[r²SCAN] VLiMgO₄ (space group Cmcm, no. 63): frequency of the lowest Γ-point optical mode (negative values denote imaginary frequencies) = 115.9 1/cm
[OFR2] ordered AuIn₀.₅Ga₀.₅Te₂ (space group I4̄2m, no. 121): mean atomic volume = 31.0 Å³/atom
[MACE-MPA-0 (machine-learned potential)] AlIn₃NP₃ (space group Cm, no. 8), under +5.4% shear between [001] and [010]: energy relative to the unstrained structure = 5.958 meV atom⁻¹, shear stress = 1.687 GPa
[PBEsol] Sn₂Ba₃S₇ (space group I4/mmm, no. 139): mean atomic volume = 26.0 Å³/atom [experimental value: Sn2Ba3S7 (P21/c): volume = 28.70 Å³/atom (diffraction)]
[PBEsol] SnCaN₂ (space group P4/nmm, no. 129): calculated direct band gap = 1.114 eV [experimental value: SnCaN2 (R-3m): band gap = 2.3 eV (UV-vis diffuse reflectance)]
[DD-RSH-CAM+SOC] YSr₂SbO₆ (space group C2/m, no. 12): calculated energy band gap = 7.41 eV
[r²SCAN] ordered Ge₀.₈Si₀.₂ (space group C2/m, no. 12): a = 20.65 angstrom, unit cell dimension b = 3.976 angstrom, c-axis lattice parameter = 5.620 angstrom, density = 4.766 g cm⁻³, mean distance to the closest neighbouring atom = 2.413 angstrom, lattice parameter β (conventional cell) = 105.8 degrees
[r²SCAN+D4] wurtzite CdO (space group P6₃mc, no. 186), (101̄0) biaxial strain, ε = +3%: mean atomic volume = 16.2 Å³/atom [experimental value: unstrained CdO (Fm-3m): volume = 12.95 Å³/atom (diffraction)]
[SevenNet-0 (machine-learned potential)] ordered Ca₃Mg₀.₅Cd₁.₅Ga (space group I4mm, no. 107): bulk modulus K = 31 GPa
[PBEsol] AlGa₂P₂N (space group Imm2, no. 44): ΔEf = -0.51 eV/atom
[PET-OMat-S+D3(BJ) (machine-learned potential)] N2S3O2 (space group C2/c), at 4 GPa: frequency of the lowest Γ-point optical mode (negative values denote imaginary frequencies) = 55.59 1/cm
[r²SCAN+D3(BJ)] PdRb₂F₂Br₂ (space group Pmm2, no. 25): average high-frequency dielectric constant = 2.797, isotropically averaged refractive index n(λ → ∞) = 1.672
[r²SCAN] Cu₃AuLi₂ (space group P4/mmm, no. 123): D(E) averaged from about 0.2 eV below to about 0.2 eV above EF = 0.285 states/eV per atom
[PET-OMAD-S (machine-learned potential)] Ga₃ZnSr₂ (space group Pmm2, no. 25): frequency of the lowest Γ-point optical mode (negative values denote imaginary frequencies) = 73.02 1/cm
[vdW-DF2] SnAlMg₄ (space group P4/mmm, no. 123) (remark: without LO-TO splitting): highest Γ-point phonon frequency = 245 1/cm
[vdW-DF3-opt2] BaAl2O4 (space group C2) (remark: doubtful): calculated energy band gap = 3.78 eV [experimental value: BaAl2O4 (P63): optical gap = 6.5 eV (roughly, at 10 K, by ultraviolet excitation spectroscopy, on a powder)]